| Crystal | Symmetry | Case | measured | Functional | Calculated E_g^dir [eV] |
|---|---|---|---|---|---|
| SnBiSbTe4 | R3m, No. 160 | 2D sheet, 1L | - | DFT (LDA) | 0.910 |
| TiO2(B) | C2/m, No. 12 | (110) face, slab thickness = 3.6 Å | bulk TiO2 (anatase, I41/amd): smallest direct gap 3.5 eV | HSEsol | 4.749 |
| anti-CdCl2-type Cs2O | R-3m | (11-20) surface, 14.4 Å film | bulk Cs2O (R-3m): smallest direct gap 2.2 eV (powder, 4.2 K, optical absorption) | TPSS | 1.053 |
| B2NP | R3m, No. 160 | - | - | HSE03 | 2.098 |